Computed values

## C6H11NSe5 in P1
TPSSh results
calculated E_gap: 2.3 eV

## hanawaltite (Hg7O3Cl2), -2% biaxial strain in the (001) plane
DSH+SOC results
calculated E_gap: 2.3 eV

## Zn4SSe2Te in R3m, #160
mBJ results
calculated E_gap: 1.7 eV

## Sn6H16O4P2 in P-1, #2, +1.5% biaxial strain in the (100) plane, other dimensions held
r²SCAN results
calculated E_gap: 2.9 eV

## Hf3SSe2Te3 in P3m1, #156, -0.8% biaxial strain in the (0001) plane
HSE06 results
calculated E_gap: 0.0 eV

## moissanite-6H (silicon carbide), +2.25% shear strain between [1-100] and [11-20]
r²SCAN results
calculated E_gap: 2.2 eV
experiment: unstrained SiC (6H, P63mc): band gap = 3.0 eV (UV-Vis-NIR transmission)

## Zn5Mg3S6Se2 in P3m1, #156, on the lattice of Cd3Zn5S6Se2
M08-HX results
calculated E_gap: 5.0 eV

## Na5PO4Te in P4/nmm, #129
r²SCAN results
calculated E_gap: 3.2 eV

## YLiBr4 in P2/m, #10, +2% uniaxial strain along [010]
LDA results
calculated E_gap: 3.0 eV

## Ti2V4MoWSi4 in Cm
HISS+SOC results
calculated E_gap: 0.0 eV

## Y2NiPdAs2 in Pmc21, -0.8% uniaxial strain along [010]
PBEsol results
calculated E_gap: 0.0 eV

## TiPrGe in P4/nmm, #129, +1.6% biaxial strain in the (100) plane
PBEsol results
calculated E_gap: 0.0 eV

## HgCd2Se3 in P3m1, #156, on the lattice of Cd2HgS3
HSE06 results
calculated E_gap: 0.7 eV

## SnCoCl6 in R-3, #148
GW (G0W0 from r2SCAN) results
calculated E_gap: 2.6 eV

## Mn2FePd6 in Fmmm, +1.5% shear strain between [100] and [010]
WC results
remark: not the ground state
calculated E_gap: 0.0 eV

## rock-salt PbSe in Fm-3m, at 2 GPa
HSE06 results
calculated E_gap: 0.7 eV
experiment: PbSe (cubic, Fm-3m) at ambient pressure: band gap = 0.28 eV (298 K)